Simulation summary

compound  symmetry  system  theory  remark  highest phonon wavenumber at q = 0 (without LO–TO splitting) [1/cm]  experimental value
orthorhombic RbKPdBr4 (rubidium potassium palladium bromide)  Pmmm  at 3 GPa  PET-MAD-S 1.6 (machine-learned potential)  without LO-TO splitting  257  -
triclinic Li2CaMgBr4Cl2  P1  -2% uniaxial strain along [010]  r2SCAN meta-GGA  without LO-TO splitting  297  -
rhombohedral CaIrGe2 (calcium iridium germanide)  R-3m  -  HSE06 hybrid DFT  without LO-TO splitting  221  -
orthorhombic Sc2InN3 (scandium indium nitride)  Cmcm  -  r2SCAN meta-GGA  without LO-TO splitting  587  -
monoclinic Li6YLuAs4 (lithium yttrium lutetium arsenide)  C2/m  +3% biaxial strain in the (100) plane, other dimensions held  HSE06 hybrid DFT  without LO-TO splitting  431  -
tetragonal ordered Sn0.5Ge0.5S2  I-4  +4.5% biaxial strain in the (100) plane, other dimensions held  DFT (PBEsol)  without LO-TO splitting  373  -
tetragonal In4GaP4As  I-4m2  at 1 GPa  r2SCAN meta-GGA  without LO-TO splitting  346  -
LiLaScCd  F-43m  -  DFT (PBEsol)  without LO-TO splitting  281  -
monoclinic Ba3Zn2As4 (barium zinc arsenide)  C2/m  on the lattice of Ba3Zn2P4  r2SCAN meta-GGA  without LO-TO splitting  266  -
tetragonal Ca3Zn2Ga intermetallic  P4/mmm  -  HISS  without LO-TO splitting  186  -
Cu4Zn2SiGeS8  Pm  -  HSE06 hybrid DFT  without LO-TO splitting  520  -
trigonal InGa5P3As3  P3m1  -  r2SCAN meta-GGA  without LO-TO splitting  373  -
rhombohedral Ge3C  R-3m  -  PET-OMat-S (machine-learned potential)  without LO-TO splitting  648  -
orthorhombic WRh intermetallic  Pmma  -  r2SCAN meta-GGA  without LO-TO splitting  221  -
tetragonal InGaAl2N4 (indium gallium aluminum nitride)  I-4  +1.5% biaxial strain in the (001) plane  DFT (PBEsol)  without LO-TO splitting  697  -
rhombohedral SrCu intermetallic  R-3m  -1% uniaxial strain along [0001]  r2SCAN meta-GGA  without LO-TO splitting  173  -
tetragonal MgLa2Y intermetallic  P4mm  -  r2SCAN meta-GGA  without LO-TO splitting  206  -
tetragonal CdPb2SeTe2  I-4m2  on the lattice of CdHg2SeTe2  PET-OMAD-S (machine-learned potential)  without LO-TO splitting  204  -
rhombohedral Al3B2NAs4  R3m  on the lattice of Ga3B2NAs4  DFT (PBEsol)  without LO-TO splitting  664  -
WZ GaAs  -  -1.5% biaxial strain in the (11-20) plane  DFT (PBEsol)  without LO-TO splitting  276  GaAs (P63mc): highest zone-centre phonon 267 cm⁻¹ (nanostructure, Raman scattering at room temperature)
rhombohedral Na2TlInF6 (sodium thallium indium fluoride)  R3  +3% shear strain between [0001] and [11-20]  r2SCAN meta-GGA  without LO-TO splitting  472  -
RhCu2Ga  P4/mmm  -  DFT (PBEsol)  without LO-TO splitting  250  -
rhombohedral AlB3As4  R3m  at 5 GPa  DFT (PBEsol)  without LO-TO splitting  700  -
tetragonal Ti4MoCo3 intermetallic  P4/mmm  -  PET-OMat-S (machine-learned potential)  without LO-TO splitting  314  -